Formula  Space group  Method  Volume [Å3/atom]  measured
CaNiSi  P2$_{1}$/c, #14  DFT-r2SCAN  18.5  -
Y$_{2}$VIr$_{3}$  R$\bar{3}$m, #166  DFT-r2SCAN  17.7  -
CaCePt2As2  P-3m1  DFT-r2SCAN  21.5  -
YScGa6  P4/mmm  DFT-r2SCAN  18.0  -
CeAlSi$_{2}$  P$\bar{3}$m1, #164  DFT-r2SCAN  20.8  -
TiPt$_{5}$Be$_{4}$  P4/mmm, #123  DFT-r2SCAN  12.1  -
Ta$_{2}$WTe$_{2}$Se$_{4}$  P3m1, #156  r2SCAN+rVV10  24.1  -
RaPuO$_{4}$(OH)·H$_{2}$O  P$\bar{1}$, #2  DFT-r2SCAN  13.5  -
Hf4ZnSnN2  P-6m2  DFT-r2SCAN  16.0  -
Sb2O3  C2/m  r2SCAN+rVV10  17.3  Sb2O3 (Fd-3m): volume 17.17 Å³/atom (diffraction)
Fr$_{4}$Cu$_{3}$F$_{10}$  C2/m, #12  DFT-r2SCAN  19.2  -
Eu$_{4}$Ge$_{4}$O$_{11}$  Cmm2, #35  DFT-r2SCAN  12.1  -